Calculated properties

formula, symmetry, case, method, remark, result, lab value
AlZn intermetallic, P4/mmm, -, r2SCAN, -, density of states within about 0.2 eV of the Fermi energy 0.368 states/eV per atom; Fermi velocity averaged over the Fermi surface 14.30 10⁵ m/s, -
HfNbC2, R-3m, -, r2SCAN, -, density of states within about 0.2 eV of the Fermi energy 0.310 states/eV per atom; Fermi velocity averaged over the Fermi surface 6.656 10⁵ m/s, -
NiPt intermetallic, Pm-3m, at a pressure of 1.5 GPa, PBEsol, -, density of states within about 0.2 eV of the Fermi energy 1.646 states/eV per atom; Fermi velocity averaged over the Fermi surface 3.220 10⁵ m/s; ΔH relative to the CuPt structure type 34.28 meV per atom, -
CoNiSi2 (cobalt nickel silicide), Pmm2, -, PBEsol, -, density of states within about 0.2 eV of the Fermi energy 0.410 states/eV per atom; Fermi velocity averaged over the Fermi surface 3.640 10⁵ m/s; DOS spin polarization near EF -24.40 %; maximum local spin moment 0.284 μB, -
SnHgSeTe, Pmm2, -, PBEsol, -, density of states within about 0.2 eV of the Fermi energy 0.223 states/eV per atom; Fermi velocity averaged over the Fermi surface 6.877 10⁵ m/s; polycrystalline shear modulus in the Voigt-Reuss-Hill approximation 16.53 GPa; E_VRH 43.47 GPa; Hill-averaged Poisson ratio 0.314; polycrystalline longitudinal sound velocity 2.771 km/s, -
NbC (niobium carbide), F-43m, at a pressure of 10 GPa, PBEsol, -, density of states within about 0.2 eV of the Fermi energy 0.464 states/eV per atom; Fermi velocity averaged over the Fermi surface 5.705 10⁵ m/s, -
Fe2PtNi intermetallic, Pmmm, -, r2SCAN, -, density of states within about 0.2 eV of the Fermi energy 0.572 states/eV per atom; Fermi velocity averaged over the Fermi surface 4.828 10⁵ m/s; DOS spin polarization near EF -50.82 %; maximum local spin moment 3.015 μB, -
Pt3Zn3Sn2, Pm, +2.4% shear strain between [010] and [100], BLYP, doubtful: it relaxed to a cell whose proportions differ from the given one's by over 8%, density of states within about 0.2 eV of the Fermi energy 0.332 states/eV per atom; E_strained − E_unstrained 1.465 meV per atom; τ_shear 0.964 GPa, -
Fe2Pd3, I4/mmm, on the lattice of Fe2Co3, PBEsol, -, density of states within about 0.2 eV of the Fermi energy 0.952 states/eV per atom; DOS spin polarization near EF -71.71 %; maximum local spin moment 2.919 μB, -
ZnTiRh2 intermetallic, Fm-3m, -, PBE, doubtful, density of states within about 0.2 eV of the Fermi energy 0.162 states/eV per atom, -
gamma-TiH, P42/mmc, -, PBE, -, density of states within about 0.2 eV of the Fermi energy 0.590 states/eV per atom; Fermi velocity averaged over the Fermi surface 2.414 10⁵ m/s, -
bct Sn, I4/mmm, -1.2% uniaxial strain along [100], PBEsol, -, "density of states within about 0.2 eV of the Fermi energy 0.540 states/eV per atom; Fermi velocity averaged over the Fermi surface 15.06 10⁵ m/s; E_strained − E_unstrained 0.495 meV per atom; uniaxial stress (+ tensile, − compressive) -0.403 GPa", -
Ti2Mo2CN, I-4m2, at a pressure of 6 GPa, RPBE, -, density of states within about 0.2 eV of the Fermi energy 0.827 states/eV per atom, -
α-W, -, -, PW91, -, density of states within about 0.2 eV of the Fermi energy 0.460 states/eV per atom; Fermi velocity averaged over the Fermi surface 8.229 10⁵ m/s, -
SrCaVO4 (strontium calcium vanadium oxide), I4mm, -, r2SCAN+rVV10, -, density of states within about 0.2 eV of the Fermi energy 0.268 states/eV per atom; DOS spin polarization near EF 87.91 %; maximum local spin moment 0.933 μB, -
Si3C, P21/m, -, vdW-DF-cx, -, density of states within about 0.2 eV of the Fermi energy 0.154 states/eV per atom, -
NbW2SiGe5, Cm, -, PBEsol, -, density of states within about 0.2 eV of the Fermi energy 0.315 states/eV per atom, -
CrB-type WB, -, -, r2SCAN+rVV10, -, density of states within about 0.2 eV of the Fermi energy 0.373 states/eV per atom; Fermi velocity averaged over the Fermi surface 7.033 10⁵ m/s, -
PbGe3 (lead germanide), P63mc, -, LAK, -, density of states within about 0.2 eV of the Fermi energy 0.111 states/eV per atom, -
IrPtCu intermetallic, P3m1, -, revPBE, -, density of states within about 0.2 eV of the Fermi energy 1.289 states/eV per atom; Fermi velocity averaged over the Fermi surface 3.388 10⁵ m/s, -
Mn, Im-3m, -, PBE, not the ground state, density of states within about 0.2 eV of the Fermi energy 2.029 states/eV per atom; Fermi velocity averaged over the Fermi surface 2.640 10⁵ m/s; DOS spin polarization near EF 51.38 %; maximum local spin moment 0.794 μB, "Mn (γ): ordered moment 2.3 μB (for Mn, antiferromagnetic state)"
PtSi2C2Sn, Imm2, -, optB88-vdW, doubtful, density of states within about 0.2 eV of the Fermi energy 0.147 states/eV per atom, -
AlMoN2 (aluminum molybdenum nitride), P-3m1, -, PBEsol, -, density of states within about 0.2 eV of the Fermi energy 0.278 states/eV per atom; Fermi velocity averaged over the Fermi surface 6.556 10⁵ m/s, -
tetrataenite (NiFe), -, -, LDA, -, density of states within about 0.2 eV of the Fermi energy 0.602 states/eV per atom; Fermi velocity averaged over the Fermi surface 4.846 10⁵ m/s; DOS spin polarization near EF -38.13 %; maximum local spin moment 2.637 μB, "NiFe (alloy, Fm-3m): ordered moment 2.6 μB (for Fe, neutron diffuse scattering)"
Co7GeSi, P3m1, at a pressure of 9 GPa, PBE, -, density of states within about 0.2 eV of the Fermi energy 1.076 states/eV per atom; DOS spin polarization near EF -58.55 %; maximum local spin moment 1.500 μB, -
IrCu, P4/mmm, on the lattice of AlCu, PBE, -, "density of states within about 0.2 eV of the Fermi energy 1.573 states/eV per atom; Fermi velocity averaged over the Fermi surface 3.192 10⁵ m/s; DOS spin polarization near EF -2.69 %; maximum local spin moment 0.417 μB; Drude ħω_p (rms average over x, y and z) 6.850 eV; in-plane Drude plasma frequency 7.174 eV", -
Ni2AuSn intermetallic, P4/mmm, "biaxially strained by +3.6% in the (001) plane, cell otherwise fixed", r2SCAN, -, density of states within about 0.2 eV of the Fermi energy 0.572 states/eV per atom; Fermi velocity averaged over the Fermi surface 3.935 10⁵ m/s; E_strained − E_unstrained 36.44 meV per atom; mean in-plane stress σ∥ (positive = tensile) 10.09 GPa, -
Ni6ZnAlC2 (nickel zinc aluminum carbide), P4/mmm, -, PW91, -, density of states within about 0.2 eV of the Fermi energy 0.535 states/eV per atom, -
Pd, Fm-3m, -, PBE+SOC, -, density of states within about 0.2 eV of the Fermi energy 2.062 states/eV per atom; Fermi velocity averaged over the Fermi surface 2.883 10⁵ m/s, -
ordered Si0.5Ge0.125Sn0.375, Cm, -, WC, -, density of states within about 0.2 eV of the Fermi energy 0.039 states/eV per atom, -
ordered Sn0.5Ge0.5, I-4m2, at a pressure of 4 GPa, PBE, -, density of states within about 0.2 eV of the Fermi energy 0.424 states/eV per atom; Fermi velocity averaged over the Fermi surface 12.63 10⁵ m/s, -
Ta2NbAl6 intermetallic, C222, -, LDA, -, density of states within about 0.2 eV of the Fermi energy 0.722 states/eV per atom, -